Compound, Space group, Case, measured, Theory, Result
PbSnO3, Amm2, -, "PbSnO3 (Fd-3m): band gap 2.8 eV (powder, UV-vis diffuse reflectance)", GW (G0W0 from PBE), calculated Eg 2.54 eV
ordered AlAs0.5Sb0.5, "R3m, rhombohedral", -, -, PBE0, calculated direct band gap 1.959 eV
YSc2Al3N6, "C2/m, monoclinic", +1% biaxial strain parallel to (001), -, r²SCAN, me* 0.39 m_0
KTi2CP, "P4mm, tetragonal", -, -, r²SCAN, min. optical phonon freq. at Γ (imag. as negative) 85.16 cm^-1
InAuO, P-42m, at 6 GPa, -, PBEsol, volumetric mass density 9.954 g/cm^3; distance from oxygen to the furthest atom in its first coordination sphere 2.144 Å; volumetric strain -7.231 %
NbRh, Pmma, +2% uniaxial strain along [010], unstrained NbRh (Pmma): volume 15.25 Å³/atom (diffraction), CHGNet 0.3.0 (machine-learned potential), average volume per atom 16.2 A^3/atom
LiBi2, "Cmcm, orthorhombic", -, -, MACE-MPA-0 (machine-learned potential), heat of formation -0.20 eV per atom
BiVS4, "P-6m2, hexagonal", under uniaxial strain of +1.2% in the [1-100] direction, -, LDA, magnetization M 0.10 μB/atom
ordered HgSe0.5Te0.5, "Pmc2_1, orthorhombic", -, -, SevenNet-0 (machine-learned potential), average volume per atom 34.0 A^3/atom
TiSnPt2S8, "C2/m, monoclinic", "+3.6% equibiaxial strain in (001), other strain components zero", -, PBE, calculated Eg 0.33 eV
Ca5Zn2O7, C2/m, -, -, PBEsol, mean bond length between the Ca site and its 6 nearest neighbours 2.348 Å
BaSrZrTiO6, "F-43m, cubic", "+2% equibiaxial strain in (001), other strain components zero", -, PBE, "strain energy 12.32 meV atom⁻¹; average in-plane normal stress (+ tensile, − compressive) 6.850 GPa"